DFT results

Y3Ag2Al (C2/m) by PET-OMAD-S (machine-learned potential) => mean atomic volume 23 Å³ per atom
HfZr5O6 (P-62m) by SCAN+rVV10 => mean atomic volume 13 Å³ per atom
Ti4Zr2Co5Rh (I4/mmm) by PBEsol => mean atomic volume 14 Å³ per atom
cubic perovskite strontium stannate by MACE-MPA-0+D3(BJ) (machine-learned potential) => mean atomic volume 14 Å³ per atom [measured: SrSnO3 (Pnma): volume 13.13 Å³/atom (diffraction)]
Cs2K2Mg4Sb3As (I4mm) by PBEsol => mean atomic volume 33 Å³ per atom
Ca2MgHf9N3 (P-3m1) by SevenNet-0 (machine-learned potential) => mean atomic volume 19 Å³ per atom
Co3Ni8 (C2/m) by PBEsol => mean atomic volume 10 Å³ per atom
K2MgZrSeS3 (Pm) by PET-MAD-S 1.6 (machine-learned potential) => mean atomic volume 24 Å³ per atom
WRhNi2 (P4/mmm) by HSE06 => mean atomic volume 12 Å³ per atom
Nb5Pt (P-1) by HSE06 => mean atomic volume 17 Å³ per atom
La2Pd5PtSi (Cm) by r2SCAN => mean atomic volume 19 Å³ per atom
Ir12Sn3Ge (P-42m) by r2SCAN => mean atomic volume 15 Å³ per atom
Ag2HgGeS2Se2 (Fmm2) by PET-MAD-S 1.6 (machine-learned potential) => mean atomic volume 25 Å³ per atom
NbPd7 (Fmmm) by HSE06 => mean atomic volume 15 Å³ per atom
Ba2CaGeTe4 (P2/m) by PBEsol => mean atomic volume 35 Å³ per atom
Ge3Si2C (Cm) by PET-OMAD-S (machine-learned potential) => mean atomic volume 17 Å³ per atom
ordered Ru2Si0.75Ge0.25 (Pm) by PBEsol => mean atomic volume 13 Å³ per atom
HfFe2Ni3 (Imm2) by r2SCAN => mean atomic volume 13 Å³ per atom
CsNa2TaSe2S2 (Fmm2) by MACE-MPA-0 (machine-learned potential) => mean atomic volume 33 Å³ per atom
IrRhIn2 (Fm-3m) by PET-MAD-S 1.6 (machine-learned potential) => mean atomic volume 17 Å³ per atom
Zr3Ni4Si2Ge2 (Cm) by MACE-MPA-0 (machine-learned potential) => mean atomic volume 15 Å³ per atom
Sc2GeSe (R-3m) by r2SCAN => mean atomic volume 21 Å³ per atom
Na3VBr6 (C2) by PET-OMat-S (machine-learned potential) => mean atomic volume 31 Å³ per atom
CdIrAl2 (Cmcm) by SOGGA => mean atomic volume 17 Å³ per atom
Ti7Ni6 (R-3m) by r2SCAN => mean atomic volume 13 Å³ per atom
ordered CrSn0.5Si1.5 (C2) by PET-OMat-S (machine-learned potential) => mean atomic volume 14 Å³ per atom
V6B3C (C2/m) by MACE-MPA-0 (machine-learned potential) => mean atomic volume 10 Å³ per atom
TlScO2 (Ima2) by r2SCAN => mean atomic volume 18 Å³ per atom
Hf5NbB4 (P4/m) by HISS => mean atomic volume 14 Å³ per atom
Au2ZnSiSe4 (Pmn21) by PET-OMat-S+D3(BJ) (machine-learned potential) => mean atomic volume 23 Å³ per atom
MgZn2CdSSeTe2 (P1) by HSE06 => mean atomic volume 27 Å³ per atom
high tridymite (silica) by HSE06 => mean atomic volume 17 Å³ per atom [measured: volume 15.23 Å³/atom (diffraction)]